DFT results

crystal, space group, system, functional, remark, result, expt.
Pt3SSe9Zr2, No. 8, -, HSE06+D3, -, calculated band gap 1.0 eV, -
As4BaCaMn4, No. 6, -, DFT (r2SCAN), not the ground state; doubtful, formation energy -0.7 eV/atom, -
Cd2Hg2S3Te, No. 8, -, HSE12s, -, calculated minimum direct energy gap 0.487 eV, -
P2AsSe2, C2/m, -, SOGGA, doubtful: it includes the strain energy of another functional's geometry, formation energy 0.1 eV/atom, -
Co3Fe3Ni2, No. 99, -, MACE-MPA-0 (machine-learned potential), -, Voigt–Reuss–Hill shear modulus 74.02 GPa; Hill Young's modulus EH 196.9 GPa; single-crystal elastic constant C11 232.4 GPa; single-crystal elastic constant C12 179.0 GPa; single-crystal elastic constant C13 171.5 GPa; single-crystal elastic constant C33 231.8 GPa, -
C6H16ClN, No. 159, P = 0.5 GPa, CAM-B3LYP, -, calculated minimum direct energy gap 10.60 eV, -
Co5Si, No. 65, FM, AM05, -, D(E) averaged from about 0.4 eV below to about 0.4 eV above EF 1.355 states/eV per atom; spin polarization P close to the Fermi level -26.75 %; highest spin moment of any atom 1.198 μB, -
CaLa2Zn6, No. 191, -, DFT (r2SCAN), -, D(E) averaged from about 0.2 eV below to about 0.2 eV above EF 0.689 states/eV per atom, -
A15 SnV3, No. 223, uniaxially strained by -3.6% along [111], PET-MAD-S 1.6 (machine-learned potential), -, volume per atom 15 Å3/atom, unstrained SnV3 (Pm-3n): volume 15.23 Å³/atom (diffraction)
GaMgPt, No. 107, -, DFT (r2SCAN), doubtful: two programs disagree under PBEsol, refractive index at 193 nm 1.414, -
ZnCu2GeSe4, I-4, -, PET-OMat-S (machine-learned potential), -, Voigt–Reuss–Hill shear modulus 27.87 GPa; Hill Young's modulus EH 72.51 GPa; single-crystal elastic constant C11 84.17 GPa; single-crystal elastic constant C12 49.52 GPa; single-crystal elastic constant C13 48.94 GPa; single-crystal elastic constant C33 83.83 GPa, -
As2BaO8Ti, No. 12, -, hybrid DFT (HSE06), -, calculated minimum direct energy gap 4.406 eV; median of the energy distribution of optical transitions 10.86 eV, -
C10H18Br2N4S2Sn, No. 2, "[010] axis strained by +2.4%, remaining dimensions unchanged", optB88-vdW, "doubtful: the cells may differ in a second way, such as a distortion that only some of them made, so their differences needn't come from the stated change", calculated minimum direct energy gap 3.541 eV, -
Al3Co2Rh3, No. 123, -, hybrid DFT (HSE06), -, D(E) averaged from about 0.2 eV below to about 0.2 eV above EF 0.221 states/eV per atom; spin polarization P close to the Fermi level -33.13 %; highest spin moment of any atom 1.979 μB, -
α-N, Pa-3, -, r²SCAN+D3(BJ), doubtful: two programs disagree under rev-vdW-DF2, volume per atom 20 Å3/atom, -
As4HgMgSi2, No. 40, -, DFT (r2SCAN), doubtful: it includes the strain energy of another functional's geometry, formation energy -0.2 eV/atom, -